DFT-PBEsol run on Ti2SrSnO6 in Amm2 finished: cell volume per atom = 12 Å³/atom
hybrid DFT (HSE06) run on ZrSi4C5 in R3m, in the GeSi4C5 lattice finished: theoretical minimum vertical band gap = 1.219 eV
DFT-PBE run on cubic NbSrO3, +2.4% strain along the [111] axis, no transverse cell relaxation (remark: doubtful) finished: DOS near EF (about ±0.2 eV) = 0.246 states/eV per atom
DFT-PBE run on hexagonal indium(III) nitride (remark: without LO-TO splitting) finished: top zone-centre optical mode = 544 cm^-1 [expt.: InN (F-43m): highest zone-centre phonon = 457 cm⁻¹ (film, Raman scattering)]
vdW-DF-C09 run on CrVRbO6 in Imma finished: me* = 0.50 m_e
DFT-PBEsol run on GaIn3As4 in R3m, in the In3GaP4 lattice finished: lowest Γ-point phonon frequency excluding acoustic modes (imaginary reported as negative) = 22.77 cm^-1
PW91 run on wolfram in P63/mmc (remark: doubtful) finished: ⟨vF⟩ = 5.118 10⁵ m/s
SevenNet-0 (machine-learned potential) run on NaLaRu2O6 in I-42m finished: E_f = -1.7 eV atom⁻¹
PET-MAD-S 1.6 (machine-learned potential) run on Ti2TaNbSi4 in Pmm2 finished: cell volume per atom = 15 Å³/atom
DFT-PBEsol run on 14H-carborundum in P3m1 finished: me* = 0.45 m_e [expt.: SiC (phase not stated): electron mass = 0.6 m_e]
PBE+D3(BJ) run on La2Na2SbCl5 in I4/mmm, under an applied pressure of 4 GPa finished: theoretical band-gap energy = 0.0 eV
DFT-PBEsol run on titanium(IV) sulfide in Fm-3m, under an applied pressure of 4 GPa finished: cell volume per atom = 17 Å³/atom [expt.: TiS2 (C2/m) at ambient pressure: volume = 39.12 Å³/atom (diffraction)]